DFT results

At the r²SCAN level, SrPdVO₅ (P-1, #2) (for T = 600 K) shows a phonon thermal conductivity of 2.3 W/m·K, a lattice thermal conductivity κ_pure of isotopically pure material of 2.4 W/m·K, a κ_lat (grain size 100 nm) of 2.1 W/m·K, a lattice thermal diffusivity of 0.83 mm²/s, a ρc_v of 2.82 MJ/(m³ K) and a heat-capacity-weighted phonon–phonon linewidth in per cent of frequency of 5.4.
At the r2SCAN+rVV10 level, Ba₂VSe₄ (P2₁/m, #11) (for T = 300 K) shows a κL,a of 0.93 W/m·K, a κL along b of 1.1 W/m·K and a κ_lat (c axis) of 1.1 W/m·K.
At the r2SCAN+rVV10 level, SrYAgTe₂Se (Cmcm, #63) (for T = 300 K) shows a phonon thermal conductivity of 1.5 W/m·K, a lattice thermal conductivity κ_pure of isotopically pure material of 1.5 W/m·K, a κ_lat (grain size 100 nm) of 1.1 W/m·K, a lattice thermal diffusivity of 1.1 mm²/s, a ρc_v of 1.42 MJ/(m³ K) and a heat-capacity-weighted phonon–phonon linewidth in per cent of frequency of 2.4.
According to r²SCAN, gugiaite (Ca₂BeSi₂O₇) (for T = 300 K) has a κL,a of 3.8 W/m·K, a κL along b of 3.8 W/m·K and a κ_lat (c axis) of 3.0 W/m·K.
According to r²SCAN, Sr₂ZnN₂ (I4/mmm, #139) (for T = 600 K) has a phonon thermal conductivity of 3.5 W/m·K, a lattice thermal conductivity κ_pure of isotopically pure material of 3.5 W/m·K, a κ_lat (grain size 100 nm) of 2.9 W/m·K, a lattice thermal diffusivity of 1.7 mm²/s, a ρc_v of 2.09 MJ/(m³ K) and a heat-capacity-weighted phonon–phonon linewidth in per cent of frequency of 5.0.
According to r²SCAN, Gd3AlVS7 (P63) (at 600 K) has a phonon thermal conductivity of 1.1 W/m·K, a lattice thermal conductivity κ_pure of isotopically pure material of 1.1 W/m·K, a κ_lat (grain size 100 nm) of 0.89 W/m·K, a lattice thermal diffusivity of 0.56 mm²/s, a ρc_v of 1.92 MJ/(m³ K) and a heat-capacity-weighted phonon–phonon linewidth in per cent of frequency of 3.5.
At the r²SCAN level, MgZnO₂ (Pna2₁, #33) (for T = 600 K) shows a κL,a of 11 W/m·K, a κL along b of 10 W/m·K and a κ_lat (c axis) of 12 W/m·K.
At the r2SCAN+rVV10 level, FeTa₂S₆ (Cm, #8) (for T = 300 K) shows a κL,a of 34 W/m·K, a κL along b of 33 W/m·K and a κ_lat (c axis) of 5.7 W/m·K.
At the r²SCAN level, CuPtRhS₄ (Imma, #74) (for T = 300 K) shows a κL,a of 17 W/m·K, a κL along b of 22 W/m·K and a κ_lat (c axis) of 17 W/m·K.
At the r²SCAN level, BaSrSiO4 (P212121) (at 300 K) shows a κL,a of 1.5 W/m·K, a κL along b of 1.8 W/m·K and a κ_lat (c axis) of 1.5 W/m·K.
According to r2SCAN+rVV10, BaMg₅Sb₄ (P-3m1, #164) (for T = 300 K) has a κL,a of 1.2 W/m·K, a κL along b of 1.2 W/m·K and a κ_lat (c axis) of 1.4 W/m·K.
According to r2SCAN+U, FeTi₂O₂(PO₄)₂ (P2₁/c, #14) (for T = 300 K) has a κL,a of 3.7 W/m·K, a κL along b of 3.8 W/m·K and a κ_lat (c axis) of 3.0 W/m·K.
At the r²SCAN level, SrRuOsO₆ (P312, #149) (for T = 600 K) shows a phonon thermal conductivity of 2.7 W/m·K, a lattice thermal conductivity κ_pure of isotopically pure material of 2.7 W/m·K, a κ_lat (grain size 100 nm) of 2.2 W/m·K, a lattice thermal diffusivity of 0.96 mm²/s, a ρc_v of 2.77 MJ/(m³ K) and a heat-capacity-weighted phonon–phonon linewidth in per cent of frequency of 3.1.
At the r2SCAN+rVV10 level, Cd₂ZnSe₃ (Imm2, #44) (for T = 300 K) shows a κL,a of 5.6 W/m·K, a κL along b of 4.8 W/m·K and a κ_lat (c axis) of 5.0 W/m·K. When Cd2ZnSe3 (alloy, P63mc) is measured, the thermal conductivity is 2.449 W/(m K) (295 K, photopyroelectric diffusivity and effusivity).
According to r2SCAN+U, MgGaVO₄ (P4₁22, #91) (for T = 600 K) has a κL,a of 14 W/m·K, a κL along b of 14 W/m·K and a κ_lat (c axis) of 13 W/m·K.
According to r²SCAN, SrAl2Ge2O8 (P-3) (at 600 K) has a κL,a of 2.6 W/m·K, a κL along b of 2.6 W/m·K and a κ_lat (c axis) of 2.1 W/m·K.
According to r²SCAN, Ca₂ZrO₄ (Pbam, #55) (for T = 300 K) has a phonon thermal conductivity of 8.9 W/m·K, a lattice thermal conductivity κ_pure of isotopically pure material of 9.0 W/m·K, a κ_lat (grain size 100 nm) of 6.2 W/m·K, a lattice thermal diffusivity of 3.5 mm²/s, a ρc_v of 2.51 MJ/(m³ K) and a heat-capacity-weighted phonon–phonon linewidth in per cent of frequency of 2.0.
At the r²SCAN level, B19 TiAu (Pmma, #51) (for T = 300 K) (remark: metallic, and in good metals electrons carry most of the heat; the lattice part leaves out scattering by electrons, so may be too high) shows a κL,a of 6.0 W/m·K, a κL along b of 6.3 W/m·K and a κ_lat (c axis) of 4.3 W/m·K.
At the r²SCAN level, InGaF₆ (R-3, #148) (for T = 300 K) shows a phonon thermal conductivity of 6.6 W/m·K, a lattice thermal conductivity κ_pure of isotopically pure material of 6.6 W/m·K, a κ_lat (grain size 100 nm) of 4.7 W/m·K, a lattice thermal diffusivity of 2.5 mm²/s, a ρc_v of 2.65 MJ/(m³ K) and a heat-capacity-weighted phonon–phonon linewidth in per cent of frequency of 2.8.
According to r2SCAN+U, Cr(SO₄)F (P-1, #2) (for T = 300 K) has a phonon thermal conductivity of 5.6 W/m·K, a lattice thermal conductivity κ_pure of isotopically pure material of 5.6 W/m·K, a κ_lat (grain size 100 nm) of 4.3 W/m·K, a lattice thermal diffusivity of 2.4 mm²/s, a ρc_v of 2.30 MJ/(m³ K) and a heat-capacity-weighted phonon–phonon linewidth in per cent of frequency of 1.8.
At the r2SCAN+rVV10 level, KAmSe₄ (P4/nbm, #125) (for T = 300 K) shows a κL,a of 2.4 W/m·K, a κL along b of 2.4 W/m·K and a κ_lat (c axis) of 0.88 W/m·K.
At the r²SCAN level, Gd₂Pd₂O₅ (P4₂/m, #84) (for T = 300 K) shows a κL,a of 5.8 W/m·K, a κL along b of 5.8 W/m·K and a κ_lat (c axis) of 8.2 W/m·K.
According to r²SCAN, hexagonal elpasolite Cs₂NaGaF₆ (for T = 300 K) has a κL,a of 1.2 W/m·K, a κL along b of 1.2 W/m·K and a κ_lat (c axis) of 1.1 W/m·K.
According to r²SCAN, Na₂BeSe₂ (Ibam, #72) (for T = 300 K) has a phonon thermal conductivity of 1.9 W/m·K, a lattice thermal conductivity κ_pure of isotopically pure material of 1.9 W/m·K, a κ_lat (grain size 100 nm) of 1.5 W/m·K, a lattice thermal diffusivity of 1.1 mm²/s, a ρc_v of 1.79 MJ/(m³ K) and a heat-capacity-weighted phonon–phonon linewidth in per cent of frequency of 3.0.
According to r2SCAN+U+rVV10, CdCl2-type NiI2 (R-3m) (at 600 K) has a phonon thermal conductivity of 2.0 W/m·K, a lattice thermal conductivity κ_pure of isotopically pure material of 2.0 W/m·K, a κ_lat (grain size 100 nm) of 1.8 W/m·K, a lattice thermal diffusivity of 1.5 mm²/s, a ρc_v of 1.38 MJ/(m³ K) and a heat-capacity-weighted phonon–phonon linewidth in per cent of frequency of 4.7.
At the r²SCAN level, Zn₂Sn₃O₈ (C2/m, #12) (for T = 300 K) shows a phonon thermal conductivity of 19 W/m·K, a lattice thermal conductivity κ_pure of isotopically pure material of 19 W/m·K, a κ_lat (grain size 100 nm) of 7.9 W/m·K, a lattice thermal diffusivity of 7.3 mm²/s, a ρc_v of 2.56 MJ/(m³ K) and a heat-capacity-weighted phonon–phonon linewidth in per cent of frequency of 1.2.
At the r2SCAN+U level, Y₂MnO₄(AsO₄) (I-4m2, #119) (for T = 300 K) shows a κL,a of 8.9 W/m·K, a κL along b of 8.9 W/m·K and a κ_lat (c axis) of 14 W/m·K.
According to r2SCAN+U, SrLaCrO₄ (I4mm, #107) (for T = 600 K) has a κL,a of 3.1 W/m·K, a κL along b of 3.1 W/m·K and a κ_lat (c axis) of 3.0 W/m·K.
According to r²SCAN, Cu₂MgSiSe₃S (Cm, #8) (for T = 600 K) has a κL,a of 2.3 W/m·K, a κL along b of 2.0 W/m·K and a κ_lat (c axis) of 2.1 W/m·K.
At the r²SCAN level, Y2GeO5 (P21/c) (at 600 K) shows a phonon thermal conductivity of 2.5 W/m·K, a lattice thermal conductivity κ_pure of isotopically pure material of 2.5 W/m·K, a κ_lat (grain size 100 nm) of 2.1 W/m·K, a lattice thermal diffusivity of 0.87 mm²/s, a ρc_v of 2.85 MJ/(m³ K) and a heat-capacity-weighted phonon–phonon linewidth in per cent of frequency of 4.3.
At the r²SCAN level, Y₃NbO₇ (C222₁, #20) (for T = 300 K) shows a phonon thermal conductivity of 2.3 W/m·K, a lattice thermal conductivity κ_pure of isotopically pure material of 2.3 W/m·K, a κ_lat (grain size 100 nm) of 1.9 W/m·K, a lattice thermal diffusivity of 0.92 mm²/s, a ρc_v of 2.46 MJ/(m³ K) and a heat-capacity-weighted phonon–phonon linewidth in per cent of frequency of 4.6.
At the r2SCAN+rVV10 level, ZnSiP (Cm, #8) (for T = 600 K) shows a phonon thermal conductivity of 5.0 W/m·K, a lattice thermal conductivity κ_pure of isotopically pure material of 5.1 W/m·K, a κ_lat (grain size 100 nm) of 4.3 W/m·K, a lattice thermal diffusivity of 2.4 mm²/s, a ρc_v of 2.11 MJ/(m³ K) and a heat-capacity-weighted phonon–phonon linewidth in per cent of frequency of 3.1.